Compound & Space group & Case & lab value & Functional & Remark & Result \\
\hline
ordered In$_{0.5}$Al$_{0.5}$N & P3m1 & - & - & GGA-PBEsol & doubtful & average electronic part of the relative permittivity 6.410; mean long-wavelength refractive index 2.532 \\
orthorhombic MgSiN2 & Pna21 & - & - & r2SCAN meta-GGA & - & average electronic part of the relative permittivity 4.085 \\
ordered W$_{0.5}$Mo$_{0.5}$S$_{2}$ & P$\bar{6}$m2 & - & - & DFT-LDA & - & average electronic part of the relative permittivity 12.40 \\
MgAgHBr$_{2}$ & Pmmm & - & - & GGA-PBEsol & - & average electronic part of the relative permittivity 5.044; mean long-wavelength refractive index 2.246 \\
γ-cuprous iodide & F$\bar{4}$3m & -2.25% (111) biaxial strain & unstrained CuI (F-43m): electronic permittivity = 4.84; unstrained CuI (cubic, F-43m): refractive index = 2.346 (at 589 nm) & GGA-PBEsol & doubtful & average electronic part of the relative permittivity 6.739; mean long-wavelength refractive index 2.596 \\
zinc-blende AlAs & F-43m & - & electronic permittivity = 8.16, refractive index = 3.11 (at 633 nm) & GGA-PBE & - & average electronic part of the relative permittivity 9.563; mean long-wavelength refractive index 3.092; n$_{e}$ − n$_{o}$ 0.000 \\
lithium sulphate (Li$_{2}$SO$_{4}$) & Fddd & - & Li2SO4 (monoclinic): refractive index = 1.465 (at 589 nm, single value) & GGA-PBE & - & average electronic part of the relative permittivity 2.532; mean long-wavelength refractive index 1.591 \\
table salt (NaCl) & - & - & electronic permittivity = 2.33 (rocksalt, long-wavelength electronic), refractive index = 1.544 (halite, cubic, at 589 nm) & r²SCAN+D3(BJ)-ATM & - & average electronic part of the relative permittivity 2.437; mean long-wavelength refractive index 1.561; n$_{e}$ − n$_{o}$ 0.000 \\
ordered W$_{0.5}$Mo$_{0.5}$Se$_{2}$ & Pmma & +0.5% (001) biaxial strain & - & PBE+D3(BJ) & doubtful & average electronic part of the relative permittivity 13.54; mean long-wavelength refractive index 3.679 \\
zinc-blende lithium bromide & - & - & LiBr (Fm-3m): electronic permittivity = 3.22 (low temperature), refractive index = 1.784 (at 589.3 nm) & GGA-PBEsol & - & average electronic part of the relative permittivity 2.845; mean long-wavelength refractive index 1.687; n$_{e}$ − n$_{o}$ 0.000 \\
boron nitride (BN) & F$\bar{4}$3m & - & electronic permittivity = 4.5 (cubic, 300 K) & GGA-PBE & - & average electronic part of the relative permittivity 4.614 \\
wurtzite gallium(III) phosphide & P6$_{3}$mc & (0001) plane strained biaxially by +1.5%, remaining dimensions unchanged & unstrained GaP (F-43m): electronic permittivity = 9.11 (300 K), refractive index = 3.02 & GGA-PBEsol & doubtful & average electronic part of the relative permittivity 10.58; mean long-wavelength refractive index 3.253 \\
alpha-caesium chloride & - & - & electronic permittivity = 2.6, refractive index = 1.62 (single crystal, long-wavelength electronic limit n_inf, extrapolated) & PBE+D3(BJ) & - & average electronic part of the relative permittivity 2.830; mean long-wavelength refractive index 1.682; n$_{e}$ − n$_{o}$ 0.000 \\
Janus SnSSe & P3m1 & - & - & PBE+D3(BJ) & doubtful & average electronic part of the relative permittivity 10.21; mean long-wavelength refractive index 3.195 \\
rutile-type CaBr2 & P42/mnm & -2% uniaxial strain along [110] & - & GGA-PBEsol & - & average electronic part of the relative permittivity 3.270; mean long-wavelength refractive index 1.808 \\
ordered Si$_{0.5}$Ge$_{0.5}$O$_{2}$ & Cmmm & - & - & DFT-LDA & - & average electronic part of the relative permittivity 3.903; mean long-wavelength refractive index 1.976 \\
Cu4OS & P-43m & +1% uniaxial strain along [111] & - & GGA-PBEsol & doubtful & average electronic part of the relative permittivity 9.955; mean long-wavelength refractive index 3.155 \\
rock-salt gallium(III) nitride & - & - & GaN (wurtzite, P63mc): electronic permittivity = 5.35 (high-frequency) & GGA-PBE & - & average electronic part of the relative permittivity 8.498 \\
CdHg2Te3 & C2 & +3% uniaxial strain along [100] & - & GGA-PBE & doubtful & average electronic part of the relative permittivity 12.10; mean long-wavelength refractive index 3.479 \\
RbBr & Fm-3m & on the lattice of RbI & unstrained RbBr (rock-salt, Fm-3m): electronic permittivity = 2.33 (square of optical refractive index); unstrained RbBr (rocksalt, Fm-3m): refractive index = 1.55 (single crystal) & RPBE & - & average electronic part of the relative permittivity 2.108; mean long-wavelength refractive index 1.452; n$_{e}$ − n$_{o}$ 0.000 \\
rock-salt rubidium fluoride & Fm$\bar{3}$m & - & electronic permittivity = 1.96 (square of refractive index), refractive index = 1.399 (rock-salt, at 486 nm) & DFT-LDA & - & average electronic part of the relative permittivity 2.232; mean long-wavelength refractive index 1.494; n$_{e}$ − n$_{o}$ 0.000 \\
B1 caesium iodide & - & +2% (111) biaxial strain & unstrained CsI (CsCl structure, Pm-3m): refractive index = 1.7876 (at 589 nm, 298 K); unstrained CsI (CsCl type, Pm-3m): electronic permittivity = 3 (infrared reflectivity oscillator fit) & PBE+D3(BJ) & - & average electronic part of the relative permittivity 2.827; mean long-wavelength refractive index 1.681; n$_{e}$ − n$_{o}$ -0.010 \\
TiSiC2 & P3m1 & +1% uniaxial strain along [0001], other dimensions held & - & GGA-PBEsol & doubtful & average electronic part of the relative permittivity 14.13 \\
ordered Ga$_{0.5}$Al$_{1.5}$O$_{3}$ & R$\bar{3}$ & - & - & r²SCAN+D3(BJ) & - & average electronic part of the relative permittivity 3.155; mean long-wavelength refractive index 1.776; n$_{e}$ − n$_{o}$ -0.073 \\
caesium antimony iodide (Cs$_{3}$Sb$_{2}$I$_{9}$) & P$\bar{3}$m1 & +0.8% (0001) biaxial strain & - & GGA-PBE & - & average electronic part of the relative permittivity 5.068; mean long-wavelength refractive index 2.251 \\
scandium mononitride (ScN) & F$\bar{4}$3m & in the InN lattice & ScN (Fm-3m): electronic permittivity = 8.3 (film, spectroscopic ellipsometry); unstrained ScN (Fm-3m): refractive index = 2.46 & GGA-PBEsol & - & average electronic part of the relative permittivity 6.693; mean long-wavelength refractive index 2.587; n$_{e}$ − n$_{o}$ 0.000 \\
CdGaS2Cl & P2/m & - & - & GGA-PBE & doubtful & average electronic part of the relative permittivity 6.233 \\
Na2PdC2 & P-3m1 & -1.2% biaxial strain in the (0001) plane & - & GGA-PBEsol & doubtful & average electronic part of the relative permittivity 7.931; mean long-wavelength refractive index 2.816 \\
rock-salt sodium fluoride & - & -1% (111) biaxial strain & unstrained NaF (Fm-3m): electronic permittivity = 1.7 (table mostly at 300 K), refractive index = 1.3 (mean index, rounded) & GGA-PBEsol & - & average electronic part of the relative permittivity 1.888; mean long-wavelength refractive index 1.374; n$_{e}$ − n$_{o}$ 0.000 \\
wurtzite aluminium phosphide & - & +2% [1$\bar{1}$00] uniaxial strain & unstrained AlP (F-43m): electronic permittivity = 7.54 & PBE+D4 & - & average electronic part of the relative permittivity 8.225 \\
PbCsBr$_{2}$I & P4/mmm & -0.8% [110] uniaxial strain & - & GGA-PBEsol & doubtful: the k-mesh, or the interpolation on it, may be too coarse & average electronic part of the relative permittivity 4.556; mean long-wavelength refractive index 2.134 \\
3C-aluminium nitride & - & - & electronic permittivity = 4.2 (zinc blende); AlN (P63mc): refractive index = 2.19 (at 589 nm) & GGA-PBE & - & average electronic part of the relative permittivity 4.634; mean long-wavelength refractive index 2.153; n$_{e}$ − n$_{o}$ 0.000 \\